Crystal	Symmetry	lab value	Functional	Result
lithium scandium chloride (LiScCl₃)	#70	-	DFT (r2SCAN)	largest atomic moment 0.61 μB; magnetisation 0.00 T; lead of parallel spins over the best other order -4 meV per magnetic atom
As₃HgSi₅Tl	#160	-	hybrid DFT (HSE06)	calculated band gap 0.3 eV
silver niobium oxide (AgNbO₃)	#63	AgNbO3 (perovskite type): density = 6.782 g/cm³ (X-ray cell volume)	DFT (r2SCAN)	density 6.82 g/cm³; energy above competing phases 25 meV/atom; cohesive energy 5.63 eV/atom
La₂Sc₂Pd₉Al₆ intermetallic	#166	-	DFT-PBE	calculated band gap 0.0 eV
vanadium oxide (V₄O₅)	#12	-	r2SCAN+U	largest atomic moment 1.78 μB; magnetisation 0.00 T; lead of parallel spins over the best other order -255 meV per magnetic atom
Mg2Si	P63/mmc	Mg2Si (Fm-3m): volume = 21.22 Å³/atom (diffraction)	DFT-PBE	volume 19 Å³/atom
Ba₂CoIO₃	#129	-	r2SCAN+U+rVV10	formation energy -2.2 eV/atom
Co5InGa4	P4/mmm	-	DFT (r2SCAN)	largest atomic moment 1.30 μB; magnetisation 0.00 T; size of the spin polarisation at Fermi level 4 %